First-principles data

| Compound | Space group | System | Theory | Remark | Result | measured |
|---|---|---|---|---|---|---|
| KSrLaWO6 | P42/nnm | - | hybrid DFT (HSE06) | - | computed direct gap Eg^dir 4.03 eV | - |
| Ca2LaBiO6 | Pc | spin-restricted | r2SCAN+rVV10 | - | computed direct gap Eg^dir 2.85 eV | - |
| KMgBi | P4/nmm | - | hybrid DFT (HSE06) | - | computed direct gap Eg^dir 0.98 eV | band gap 0.02 eV (single crystal, 5.2 K, scanning tunnelling spectroscopy) |
| Cu2SnSe2S | Cc | - | hybrid DFT (HSE06) | - | computed direct gap Eg^dir 0.36 eV | - |
| GaV3O9 | C2/c | - | r2SCAN+U | - | computed direct gap Eg^dir 2.90 eV | - |
| CsUNbO6 | P21/c | - | hybrid DFT (HSE06) | - | computed direct gap Eg^dir 4.27 eV | - |
| WO3 | P21/c | - | r2SCANh | - | computed direct gap Eg^dir 3.07 eV; bandgap calculated with spin–orbit coupling (SOC) 3.02 eV; ρ_calc 7.28 g/cm³ | WO3 (monoclinic, P21/c): band gap 2.8 eV; WO3 (phase not stated): band gap 2.8 eV (indirect, approximate); WO3 (α): density 7.29 g/cm³ (theoretical (X-ray) density) |
| AgZn2GaS4 | I-42m | - | hybrid DFT (HSE06) | - | computed direct gap Eg^dir 2.72 eV; bandgap calculated with spin–orbit coupling (SOC) 2.71 eV | - |
| InSbS4 | P2/m | - | hybrid DFT (HSE06) | - | computed direct gap Eg^dir 1.48 eV | - |
| alpha-SrSiO3 | C2/c | - | PBE0 | - | computed direct gap Eg^dir 7.23 eV; ρ_calc 3.64 g/cm³; ΔE vs. competing phases -67 meV atom⁻¹ | density 3.65 g/cm³ (monoclinic) |
| DyCu3S3 | R-3 | - | hybrid DFT (HSE06) | 4f levels left out | computed direct gap Eg^dir 2.50 eV | DyCu3S3 (trigonal, P-3): band gap 1.6 eV (conductivity) |
| BaHgS2 | Pmc21 | - | hybrid DFT (HSE06) | - | computed direct gap Eg^dir 2.04 eV | - |
| NaBiO3 | Pnma | - | hybrid DFT (HSE06) | - | computed direct gap Eg^dir 1.48 eV | - |
| Ag6(TeO6)(O2) | P-1 | - | r2SCANh | - | computed direct gap Eg^dir 1.35 eV; ρ_calc 6.60 g/cm³; ΔE vs. competing phases 28 meV atom⁻¹ | - |
| Ti2ON2 | P1 | - | hybrid DFT (HSE06) | - | computed direct gap Eg^dir 2.14 eV; ρ_calc 4.48 g/cm³; ΔE vs. competing phases 69 meV atom⁻¹ | - |
| rhabdophane-type NdPO4 | - | - | hybrid DFT (HSE06) | 4f levels left out | computed direct gap Eg^dir 7.03 eV; bandgap calculated with spin–orbit coupling (SOC) 7.02 eV | - |
| SrGe(BO3)2 | R-3 | - | hybrid DFT (HSE06) | - | computed direct gap Eg^dir 6.84 eV; bandgap calculated with spin–orbit coupling (SOC) 6.50 eV | - |
| SrZn2O3 | Cmc21 | - | r2SCANh | - | computed direct gap Eg^dir 3.00 eV; ρ_calc 5.23 g/cm³; ΔE vs. competing phases 23 meV atom⁻¹ | - |
| crichtonite-type BaMn3Ti18O38 | - | - | r2SCAN+U | - | computed direct gap Eg^dir 0.49 eV | - |
| NaLuCl4 | Pbcn | - | hybrid DFT (HSE06) | - | computed direct gap Eg^dir 6.62 eV; bandgap calculated with spin–orbit coupling (SOC) 6.56 eV; ρ_calc 3.35 g/cm³; ΔE vs. competing phases 5 meV atom⁻¹ | - |
| delafossite CuRhO2 | R-3m | - | r2SCAN+U | - | computed direct gap Eg^dir 1.45 eV | - |
| 1T-ZrSe2 | - | - | hybrid DFT (HSE06) | - | computed direct gap Eg^dir 1.77 eV | smallest direct gap 1.61 eV |
| MgNiGe2O6 | R3 | - | hybrid DFT (HSE06) | - | computed direct gap Eg^dir 5.26 eV; ρ_calc 5.59 g/cm³; ΔE vs. competing phases 16 meV atom⁻¹ | - |
| NaSc3(H2PO3)6(HPO3)2 | P-1 | - | hybrid DFT (HSE06) | - | computed direct gap Eg^dir 7.29 eV | - |
| Cs2TcF6 | P-3m1 | - | hybrid DFT (HSE06) | - | computed direct gap Eg^dir 4.50 eV | - |
| half-Heusler LiGaSi | - | - | hybrid DFT (HSE06) | - | computed direct gap Eg^dir 2.14 eV | - |
| Sm2O2Se | P-3m1 | - | HSE06+D3 | 4f levels left out | computed direct gap Eg^dir 3.60 eV | - |
| CaNdAlO4 | Cmcm | - | hybrid DFT (HSE06) | 4f levels left out | computed direct gap Eg^dir 4.69 eV | - |
| AgCd2GaS4 | Pmn21 | - | hybrid DFT (HSE06) | - | computed direct gap Eg^dir 2.25 eV | optical gap 2.15 eV (orthorhombic, 300 K) |
| CdAlSbTe | Pmm2 | - | hybrid DFT (HSE06) | - | computed direct gap Eg^dir 1.00 eV; bandgap calculated with spin–orbit coupling (SOC) 0.84 eV | - |
| BaNiO2 | Cmcm | - | r2SCAN+U | - | computed direct gap Eg^dir 1.71 eV | - |
| Ba8P5Br | I-4 | - | hybrid DFT (HSE06) | - | computed direct gap Eg^dir 1.76 eV | - |